First-principles data

At the GFN1-xTB (tight binding) level, a nanosheet of niobium diselenide (under an in-plane biaxial strain of +1.5%) (remark: without LO-TO splitting) shows a highest zone-center phonon of 251 cm⁻¹. At the PBE+U level, O8 Sr1 V2 Zr1 [C2/m, no. 12] shows a volume of 16.2 Å³ per atom. According to PBE, Mo3 S4 Se4 W1 [Pm, no. 6] (biaxially strained by -2% in the (001) plane) (remark: doubtful) has an electron effective mass of 0.52 electron masses. According to GFN1-xTB (tight binding), Ge4 Si1 Sn3 [P3m1, no. 156] (+1.5% (0001) biaxial strain, out-of-plane dimension fixed) has an energy relative to the unstrained cell of 5.453 meV/atom and a mean in-plane stress, positive in tension of 2.046 GPa. According to r2SCAN+rVV10, germanium diselenide [P-3m1, no. 164] has a density of states within about 0.2 eV of the Fermi level of 0.205 states/eV per atom. At the LDA level, SnSi2O6 [C222] shows a formation energy of -2.57 eV per atom. At the GFN1-xTB (tight binding) level, Mo3SnS8 [P-6m2] (remark: doubtful: it relaxed to a cell whose proportions differ from the given one's by over 8%) shows a volume of 17.5 Å³ per atom. According to MS2, Co1 Rh1 [P-6m2, no. 187] (+3% (0001) biaxial strain, out-of-plane dimension fixed) has a magnetic moment of 1.31 μB per atom. According to PBE0@PBE, Ge1 Se1 Sn1 Te1 [R3m, no. 160] (biaxially strained by -1% in the (11-20) plane) has a theoretical smallest direct gap of 0.990 eV. According to PET-OMAD-S (machine-learned potential), Ruddlesden-Popper Sr2ZrO4 [I4/mmm, no. 139] (ε_[001] = -0.8%, uniaxial) has a volume of 15.1 Å³ per atom. At the PBE+D3 level, Se2 Sr1 [I4/mmm, no. 139] shows a theoretical smallest direct gap of 0.701 eV. At the PBEsol level, Al3 Ga1 N8 Sc4 [Pm, no. 6] (ε_[100] = -1%, uniaxial) shows a longest distance from Al to its first shell of neighbours of 2.172 Å and a mean transverse strain of 0.217 %. According to PBEsol, α-cristobalite silica [P43212, no. 96] has a volume of 14.9 Å³ per atom. In experiments on it, the volume is 14.27 Å³/atom (diffraction). At the RPBE+D3 level, C15b MgCu4Sn shows a volume of 14.5 Å³ per atom. According to PET-OMat-S+D3(BJ) (machine-learned potential), C2 Si1 Ti1 [P3m1, no. 156] has a lowest optical phonon at the zone centre (negative if imaginary) of 93.30 cm⁻¹. According to CHGNet 0.3.0 (machine-learned potential), B1 chromium nitride (remark: not the ground state) has a bulk modulus of 163 GPa. Measurements on it find a bulk modulus of 257 GPa (powder, 300 K, synchrotron X-ray diffraction in a large-volume press). According to r2SCAN, a nanosheet of chromium sulfide bromide (uniaxial ΔL/L_0 = +1.2% along the in-plane direction orthogonal to a shortest lattice vector) has a transverse strain in the plane of -0.150 %. At the PET-OMat-S (machine-learned potential) level, Pb6 S3 Se1 Te2 [P2/m, no. 10] shows a volume of 30.3 Å³ per atom. At the PET-MAD-S 1.6 (machine-learned potential) level, tetragonal BaFe2As2 [I4/mmm] (-1.5% biaxial strain in the (001) plane) shows an energy relative to the unstrained cell of 3.640 meV/atom and a mean in-plane stress, positive in tension of -1.964 GPa. According to PBEsol, tetragonal tungsten trioxide [P4/nmm, no. 129] (biaxially strained by -1.5% in the (100) plane) has an energy relative to the unstrained cell of 5.772 meV/atom and a mean in-plane stress, positive in tension of -4.279 GPa. According to PBEsol, Mg3 O4 Zn1 [C2/m, no. 12] (shear strain of +4.5% between the [100] and [010] directions) has a hole mass (harmonic mean over directions) of 1.226 m_e, an energy relative to the unstrained cell of 5.388 meV/atom and a shear stress of 4.103 GPa. At the r2SCAN level, Br2 Mn1 O2 Ti1 [Pmm2, no. 25] shows a magnetic moment of 0.83 μB per atom. According to r2SCAN, Ce1 O1 Se1 [F-43m, no. 216] has a theoretical band gap of 1.10 eV. According to PBEsol, As1 Cu2 Fe2 P1 [P4mm, no. 99] has a magnetic moment of 0.04 μB per atom. At the PET-OMAD-S (machine-learned potential) level, barium indium tantalate [P4/mmm, no. 123] shows a shear modulus (Hill average) of 82.36 GPa, a Young's modulus (Hill average) of 207.7 GPa, an elastic constant C11 of 298.7 GPa, an elastic constant C12 of 90.50 GPa, an elastic constant C13 of 78.96 GPa and an elastic constant C33 of 223.6 GPa. According to MACE-MPA-0+D3(BJ) (machine-learned potential), Mg2 O5 Zn3 [I-4m2, no. 119] has a bulk modulus of 130 GPa. According to PET-MAD-S 1.6 (machine-learned potential), Ge3 Si6 Sn7 [Pm, no. 6] has a bulk modulus of 56 GPa. According to PBEsol, tungsten has a bulk modulus of 327 GPa. Experiment gives W (Im-3m) a bulk modulus of 311.5 GPa (273 K, adiabatic, from single-crystal elastic constants). According to PBEsol, C2 Si1 Zr1 [P63mc, no. 186] (biaxially strained by -1% in the (0001) plane) has a volume of 12.9 Å³ per atom. At the PBE level, RuCo5Ni [Cm] (-1.2% uniaxial strain along [010]) shows a lattice constant a of 8.390 Å, a lattice constant b of 2.498 Å, a lattice constant c of 7.601 Å, a density of 9.524 g/cm³, a mean distance to the nearest neighbour of 2.487 Å and a shortest distance from Ni to its first shell of neighbours of 2.481 Å. According to r2SCAN, Cd1 Mg2 Te4 Zn1 [P3m1, no. 156] has an electron effective mass of 0.16 electron masses. According to PBEsol, Ga1 In1 Sb2 [P3m1, no. 156] has a formation energy of -0.07 eV per atom.